Calculated properties

Calculations on Hf2ZrTiO8 [Pm] (+3% biaxial strain in the (010) plane) with PBEsol yield a maximum first-shell Ti–neighbour separation r_max of 2.312 Å and a strain perpendicular to the (010) plane of -1.935 %.

With PBEsol, we obtain for trigonal AlBIn4N6 [No. 156] (at 12 GPa) a V/N of 12.2 A^3/atom.

With SevenNet-0 (machine-learned potential), we obtain for rhombohedral Ge3Hf3N8 [No. 146] a bulk modulus B of 157 GPa.

With SevenNet-l3i5 (machine-learned potential), we obtain for orthorhombic Ge3NiPd5 [No. 38] (-1.6% biaxial strain in the (001) plane) a total energy per atom referenced to zero strain of 2.983 meV/atom and an average in-plane stress (tensile positive) of -1.993 GPa.

Calculations on cubic NbW7 [No. 229] with PBE yield a V/N of 16.3 A^3/atom.

Calculations on tetragonal H2NaRb [No. 123] with GW (G0W0 from PBE) yield a calculated band gap E_g of 4.22 eV.

With PET-OMAD-S (machine-learned potential), we obtain for 27R-SiC [R3m] (+0.75% uniaxial strain along [1-100]) a V/N of 10.4 A^3/atom. Experimentally, unstrained SiC (27-layer polytype, R3m) has a volume of 10.34 Å³/atom (diffraction).

With BLYP+U, we obtain for tetragonal Li2O6TaV [No. 83] (remark: doubtful) a directionally averaged hole effective mass (harmonic mean) of 1.934 m0.

Calculations on trigonal CdTe2Zn [No. 156] (+0.75% biaxial strain in the (0001) plane) with PBE yield a directionally averaged hole effective mass (harmonic mean) of 0.168 m0, a total energy per atom referenced to zero strain of 0.666 meV/atom and an average in-plane stress (tensile positive) of 0.537 GPa.

Calculations on rhombohedral CdS6Zn5 [No. 160] (+2% uniaxial strain along [0001]) with PBEsol yield a calculated smallest valence-to-conduction band gap at the same k-point of 1.439 eV.

Calculations on tetragonal C8Ta7Zr [No. 139] with PBEsol yield a V/N of 11.2 A^3/atom.

Calculations on orthorhombic PbYZn [No. 74] with PET-OMat-S (machine-learned potential) (remark: without LO-TO splitting) yield an ω_max(Γ) of 185 cm-1.

Calculations on ZrN [Fm-3m] (on the lattice of TiN) with MACE-MPA-0 (machine-learned potential) yield a modulus of rigidity (Hill average) of 213.5 GPa, a Young's modulus E in the Hill approximation of 579.7 GPa, a second-order elastic constant C11 of 1353 GPa, a second-order elastic constant C12 of 339.1 GPa, a second-order elastic constant C44 of 109.0 GPa and an isotropic Poisson ratio (VRH) of 0.357. Experimentally, unstrained ZrN (cubic rocksalt, Fm-3m) has a shear modulus of 157 GPa. Experimentally, unstrained ZrN (fcc, Fm-3m) has a Young's modulus of 510 GPa.

Calculations on monoclinic InN3SiZn [No. 9] (-1.2% biaxial strain in the (001) plane) with r²SCAN yield a cell parameter a of 9.632 Å, a cell length b of 5.573 Å, a unit-cell parameter c of 5.210 Å, a D_calc of 5.946 g/cc, a mean distance to the closest neighbouring atom of 1.836 Å and a minimum first-shell coordination distance d_min of In of 2.104 Å.

Calculations on monoclinic Ga4SSe2Te [No. 8] (+1.2% biaxial strain in the (001) plane) with rev-vdW-DF2 yield a cell parameter a of 11.04 Å, a cell length b of 6.424 Å, a unit-cell parameter c of 7.749 Å, a D_calc of 5.049 g/cc, a mean distance to the closest neighbouring atom of 2.562 Å and a minimum first-shell coordination distance d_min of Se of 2.472 Å.

With MACE-MPA-0+D3(BJ) (machine-learned potential), we obtain for orthorhombic MgO2Zn [No. 51] (+1% biaxial strain in the (100) plane) a total energy per atom referenced to zero strain of 1.826 meV/atom and an average in-plane stress (tensile positive) of 2.488 GPa.

With AM05, we obtain for rock-salt NbC [Fm-3m] a second-order elastic constant C44 of 176.7 GPa, an isotropic Poisson ratio (VRH) of 0.225, a longitudinal sound velocity v_l (polycrystalline) of 8.852 km s⁻¹, a v_t (polycrystal) of 5.273 km s⁻¹ and a θ_D from elastic constants of 780.9 K. As measured, it has a C44 of 150 GPa (rock salt, single crystal), a Poisson's ratio of 0.22 (298 K) and a Debye temperature of 761 K (calorimetric, per gram-atom of alloy, low-temperature heat capacity).

Calculations on orthorhombic FeSe2 with r²SCAN yield a θ_D from elastic constants of 485.5 K. In the lab, FeSe2 (Pnnm) shows a Debye temperature of 366 K (calorimetric, low-temperature limit).

With PBEsol, we obtain for rhombohedral InO3Y [No. 148] (at 4.5 GPa) a V/N of 13.2 A^3/atom. As measured, InO3Y (P63cm) at ambient pressure has a volume of 13.86 Å³/atom (diffraction).

With PET-OMAD-S (machine-learned potential), we obtain for GaBi [F-43m] (on the lattice of GaSb) a longitudinal sound velocity v_l (polycrystalline) of 3.158 km s⁻¹, a v_t (polycrystal) of 1.217 km s⁻¹ and a θ_D from elastic constants of 134.5 K.

With LDA, we obtain for cubic diamond (C) (-2% uniaxial strain along [001]) a softest optical mode frequency at q = 0 (negative if unstable) of 1340 cm-1.

With r²SCAN, we obtain for rock-salt ScN [Fm-3m] (at 15 GPa) a V/N of 10.8 A^3/atom. When ScN (Fm-3m) at ambient pressure is measured, the volume is 10.94 Å³/atom (diffraction).

With PBEsol, we obtain for Pb3S2Se [I4/mmm] a directionally averaged hole effective mass (harmonic mean) of 0.135 m0.

Calculations on orthorhombic Mo3ReS8 [No. 25] with r2SCAN+rVV10 yield a near-Fermi-level density of states (DOS, window half-width ≈ 0.4 eV) of 0.257 states/eV per atom.